| formula | symmetry | case | theory | remark | V/N [Å³ per atom] | measured |
|---|---|---|---|---|---|---|
| chalcopyrite LiInS2 | I-42d | - | PBEsol | - | 23 | LiInS2 (Pna21): volume = 22.43 Å³/atom (diffraction) |
| HfPdSb | P-62m | - | TM | - | 19 | - |
| MoPd₇ | I4/mmm | -0.75% biaxial strain in the (100) plane | HSE06 | - | 15 | - |
| In₆AlGaAs₈ | Amm2 | - | PBEsol | - | 27 | - |
| Ruddlesden–Popper Sr₄Ti₃O₁₀ | - | at 3 GPa | r²SCAN | - | 12 | - |
| cupric iodide | C2/m | - | rev-vdW-DF2 | - | 31 | - |
| Ba₂Au₃Al₄As | P-4m2 | - | r²SCAN+SOC | - | 23 | - |
| HfTiPt₃Ni₃ | Fmmm | - | PET-MAD-S 1.6 (machine-learned potential) | - | 14 | - |
| VSn₂ | P6₂22 | - | r²SCAN | - | 20 | VSn2 (Fddd): volume = 20.24 Å³/atom (diffraction) |
| C₄H₂₁NO₆ | P2₁/m | - | CHGNet 0.3.0+D3(BJ) (machine-learned potential) | - | 8 | volume = 8.27 Å³/atom (100 K, diffraction) |
| CsH5P2O8 | P-1 | - | PBEsol | - | 12 | volume = 12.22 Å³/atom (diffraction) |
| HfScLiCuSn₄ | Pmm2 | - | PBEsol | - | 20 | - |
| Ir₃PdCu₂ | P4mm | - | PBEsol | - | 13 | - |
| L10 CoNi | P4/mmm | started as Cmmm | MEAM (force field) | - | 11 | - |
| K5AuO2Se | P4/mmm | - | PBEsol | - | 28 | - |
| AuSnBi | R-3m | - | LDA | doubtful: it relaxed to a cell whose proportions differ from the given one's by over 8% | 26 | - |